First-principles data

ScRuAl₅ [P4/mmm]
functional: r2SCAN
volume: 16.9 Å³ per atom

Zn₂FeRh₃O₈ [R3̄m]
functional: r2SCAN+U
volume: 10.9 Å³ per atom

La₆MgZn₂ [Immm]
functional: r2SCAN
volume: 31.8 Å³ per atom

Li₆Mn₅Fe(BO₃)₆ [Pm]
functional: r2SCAN+U
volume: 10.0 Å³ per atom

Zr₃Mn [Immm]
functional: r2SCAN
volume: 21.4 Å³ per atom

InSn₂Te₃ [Immm]
functional: r2SCAN+rVV10
volume: 30.9 Å³ per atom

Rb₃Na₄Au₄ [Immm]
functional: r2SCAN
volume: 31.4 Å³ per atom

LaMnRu [Imma]
functional: r2SCAN
volume: 20.1 Å³ per atom

PrSb₅O₁₂ [R3̄m]
functional: r2SCAN
volume: 14.0 Å³ per atom

BaSr4Nb5O15 [P4/mmm]
functional: r2SCAN
volume: 13.3 Å³ per atom

CaGdCuTeSe₂ [Cmcm]
functional: r2SCAN+rVV10
volume: 25.6 Å³ per atom

Ba₆Ag₂Al [Fmmm]
functional: r2SCAN+rVV10
volume: 43.5 Å³ per atom

Ca₂AgFeO₃Se [P4/nmm]
functional: r2SCAN
volume: 15.1 Å³ per atom

SrMgGe₂ [Pnma]
functional: r2SCAN
volume: 24.0 Å³ per atom

Fr3CrF7 [Pbam]
functional: r2SCAN+U
volume: 21.1 Å³ per atom

Rb₃Li₂F₆ [Fmmm]
functional: r2SCAN
volume: 16.1 Å³ per atom

LiPr(SO₄)₂ [P2₁/c]
functional: r2SCAN
volume: 13.1 Å³ per atom
expt.: volume 12.90 Å³/atom (diffraction)

Rb₄I₂BrCl [P2/m]
functional: r2SCAN+rVV10
volume: 42.8 Å³ per atom

Y₃Pt₈Au [R3m]
functional: r2SCAN
volume: 18.3 Å³ per atom

YSc2Ga [P4/mmm]
functional: r2SCAN
volume: 23.9 Å³ per atom

CaAuGaAl₂ [I4mm]
functional: r2SCAN
volume: 19.7 Å³ per atom

Au4Zn3 [R-3m]
functional: r2SCAN
volume: 16.8 Å³ per atom

MgAlCm₃S₇ [P6₃]
functional: r2SCAN
volume: 21.8 Å³ per atom

Sr₃ScSn₂O₉ [P3̄m1]
functional: r2SCAN
volume: 13.6 Å³ per atom

K3MnCl6 [P21/c]
functional: r2SCAN+U+rVV10
volume: 27.4 Å³ per atom

Li₂CaGeCl₆ [C2/c]
functional: r2SCAN+rVV10
volume: 24.3 Å³ per atom

YPt₂Al₂ [I4/mmm]
functional: r2SCAN
volume: 18.4 Å³ per atom

CaNiF₄ [I4/mcm]
functional: r2SCAN+U
volume: 12.4 Å³ per atom

Cs₂NbNiS₄ [Fddd]
functional: r2SCAN+rVV10
volume: 29.8 Å³ per atom

YIn [Pnma]
functional: r2SCAN
volume: 27.0 Å³ per atom
expt.: YIn (Pm-3m): volume 27.65 Å³/atom (diffraction)

C₆H₈N₁₀O₁₀ [P1̄]
functional: r2SCAN+rVV10
volume: 9.7 Å³ per atom
expt.: volume 10.11 Å³/atom (173 K, diffraction)

Ba₂Pd₃P [Pmm2]
functional: r2SCAN
volume: 25.3 Å³ per atom